[PBE] YTe (space group No. 187), under biaxial strain of +1.5% in the (0001) plane: cell length a = 4.164 angstrom, cell parameter along the c axis = 4.001 angstrom, theoretical density = 5.985 g/cm^3, mean nearest-neighbour distance = 3.127 angstrom, min. Y–1NN distance = 3.127 angstrom, longest Y bond length in the first coordination shell = 3.127 angstrom
[PBEsol] TaWCo6 (space group No. 187), under biaxial strain of -1.2% in the (11-20) plane: cell length a = 5.032 angstrom, cell parameter along the c axis = 4.016 angstrom, theoretical density = 13.40 g/cm^3, mean nearest-neighbour distance = 2.437 angstrom, min. Ta–1NN distance = 2.514 angstrom, longest Ta bond length in the first coordination shell = 2.558 angstrom
[PBE] ordered In0.5Al0.5N (space group No. 160), under uniaxial strain of -1.6% in the [0001] direction: cell length a = 3.345 angstrom, cell parameter along the c axis = 32.60 angstrom, theoretical density = 5.356 g/cm^3, mean nearest-neighbour distance = 1.978 angstrom, min. Al–1NN distance = 1.857 angstrom, longest Al bond length in the first coordination shell = 2.011 angstrom
[PBE+U] K2CdFeF6 (space group No. 123): cell length a = 4.368 angstrom, cell parameter along the c axis = 8.581 angstrom
[r²SCAN] Zr3Ti2Si3 (space group No. 193): cell length a = 7.793 angstrom, cell parameter along the c axis = 5.329 angstrom, theoretical density = 5.376 g/cm^3, mean nearest-neighbour distance = 2.703 angstrom
[PBEsol] ordered AlAs0.8Sb0.2 (space group No. 119), under biaxial strain of +0.5% in the (001) plane: cell length a = 4.111 angstrom, cell parameter along the c axis = 28.68 angstrom, theoretical density = 3.812 g/cm^3, mean nearest-neighbour distance = 2.493 angstrom, min. Al–1NN distance = 2.478 angstrom, longest Al bond length in the first coordination shell = 2.619 angstrom
[PBEsol] MnFeSn (space group P63/mmc): cell length a = 4.323 angstrom, cell parameter along the c axis = 5.258 angstrom, theoretical density = 8.958 g/cm^3, mean nearest-neighbour distance = 2.540 angstrom
[PBEsol] Sn2HfTiO6 (space group No. 38), under uniaxial strain of +2.4% in the [001] direction: cell length a = 7.777 angstrom, b lattice parameter = 5.713 angstrom, cell parameter along the c axis = 6.069 angstrom, theoretical density = 6.894 g/cm^3, mean nearest-neighbour distance = 1.969 angstrom, min. O–1NN distance = 1.818 angstrom
[r²SCAN+rVV10] TiMo3S4Se4 (space group Pmm2): cell length a = 3.263 angstrom, b lattice parameter = 12.67 angstrom, cell parameter along the c axis = 5.685 angstrom, theoretical density = 5.511 g/cm^3, mean nearest-neighbour distance = 2.468 angstrom, min. Mo–1NN distance = 2.426 angstrom
[PBEsol] Sn3SeTe2 (space group No. 164): cell length a = 4.373 angstrom, cell parameter along the c axis = 10.65 angstrom, theoretical density = 6.495 g/cm^3, mean nearest-neighbour distance = 3.065 angstrom, min. Te–1NN distance = 3.133 angstrom, longest Te bond length in the first coordination shell = 3.135 angstrom
[PBEsol] Pb2ZrTiO6 (space group No. 107), under biaxial strain of -1.6% in the (001) plane: cell length a = 5.579 angstrom, cell parameter along the c axis = 8.534 angstrom, theoretical density = 8.121 g/cm^3, mean nearest-neighbour distance = 2.033 angstrom, min. Ti–1NN distance = 1.815 angstrom, longest Ti bond length in the first coordination shell = 2.310 angstrom
[PBEsol] Co7Cu (space group No. 12), under uniaxial strain of +0.5% in the [001] direction: cell length a = 7.766 angstrom, b lattice parameter = 3.491 angstrom, cell parameter along the c axis = 7.014 angstrom, theoretical density = 9.309 g/cm^3, mean nearest-neighbour distance = 2.440 angstrom, min. Cu–1NN distance = 2.470 angstrom
[PBEsol] In3AsSb2 (space group Imm2): cell length a = 4.513 angstrom, b lattice parameter = 13.53 angstrom, cell parameter along the c axis = 6.361 angstrom, theoretical density = 5.668 g/cm^3, mean nearest-neighbour distance = 2.701 angstrom, min. In–1NN distance = 2.639 angstrom
[PBEsol] NiCu2Zn (space group P4/mmm), +1.6% biaxial strain in the (001) plane: cell length a = 3.598 angstrom, cell parameter along the c axis = 3.575 angstrom, theoretical density = 9.012 g/cm^3, mean nearest-neighbour distance = 2.536 angstrom, min. Ni–1NN distance = 2.536 angstrom, longest Ni bond length in the first coordination shell = 2.544 angstrom [lab value: unstrained NiCu2Zn (P4/mmm): a = 3.635, c = 3.635 Å]
[PBEsol] SrSc2NbO6 (space group No. 155), P = 3 GPa: cell length a = 5.600 angstrom, cell parameter along the c axis = 13.49 angstrom, theoretical density = 4.981 g/cm^3, mean nearest-neighbour distance = 1.996 angstrom, min. Sc–1NN distance = 1.980 angstrom, longest Sc bond length in the first coordination shell = 2.195 angstrom
[PBEsol] TiTa4VC4 (space group C2/m), -1% biaxial strain in the (001) plane: cell length a = 14.45 angstrom, b lattice parameter = 3.053 angstrom, cell parameter along the c axis = 5.370 angstrom, theoretical density = 12.29 g/cm^3, mean nearest-neighbour distance = 2.130 angstrom, min. Ti–1NN distance = 2.153 angstrom
[r²SCAN+D3(BJ)] SnZnO2 (space group No. 99): cell length a = 3.831 angstrom, cell parameter along the c axis = 4.576 angstrom, theoretical density = 5.342 g/cm^3, mean nearest-neighbour distance = 2.049 angstrom
[r²SCAN] WMoO6 (space group P4/mmm), at 16 GPa: cell length a = 3.728 angstrom, cell parameter along the c axis = 7.456 angstrom, theoretical density = 6.021 g/cm^3, mean nearest-neighbour distance = 1.862 angstrom, min. Mo–1NN distance = 1.857 angstrom, longest Mo bond length in the first coordination shell = 1.864 angstrom
[PBEsol] Li2FeO3 (space group No. 36), under biaxial strain of -1% in the (100) plane: cell length a = 9.063 angstrom, b lattice parameter = 5.543 angstrom, cell parameter along the c axis = 4.977 angstrom, theoretical density = 3.127 g/cm^3, mean nearest-neighbour distance = 1.803 angstrom, min. Li–1NN distance = 1.929 angstrom
[PBEsol] ordered Ta0.5Nb0.5C (space group No. 174), under biaxial strain of -2.4% in the (0001) plane: cell length a = 5.122 angstrom
[PBEsol] Si3C2Ge (space group P3m1), at 8 GPa: cell length a = 2.976 angstrom, cell parameter along the c axis = 9.609 angstrom, theoretical density = 4.076 g/cm^3, mean nearest-neighbour distance = 1.942 angstrom, min. Ge–1NN distance = 2.437 angstrom, longest Ge bond length in the first coordination shell = 2.749 angstrom
[PBEsol] TaVS5 (space group No. 107), P = 3 GPa: cell length a = 6.245 angstrom, cell parameter along the c axis = 10.54 angstrom, theoretical density = 3.168 g/cm^3, mean nearest-neighbour distance = 2.179 angstrom, min. V–1NN distance = 2.116 angstrom, longest V bond length in the first coordination shell = 2.202 angstrom
[PBE+D3(BJ)] VSnS4 (space group No. 164), under uniaxial strain of -0.5% in the [1-100] direction: cell length a = 3.464 angstrom, cell parameter along the c axis = 11.26 angstrom, theoretical density = 4.212 g/cm^3, mean nearest-neighbour distance = 2.467 angstrom, min. V–1NN distance = 2.406 angstrom, longest V bond length in the first coordination shell = 2.412 angstrom
[PBEsol] Mg2CdZn3O6 (space group No. 8): cell length a = 17.11 angstrom, b lattice parameter = 3.273 angstrom, cell parameter along the c axis = 5.668 angstrom, theoretical density = 5.024 g/cm^3, mean nearest-neighbour distance = 1.979 angstrom, lattice parameter β (conventional cell) = 109.3 degrees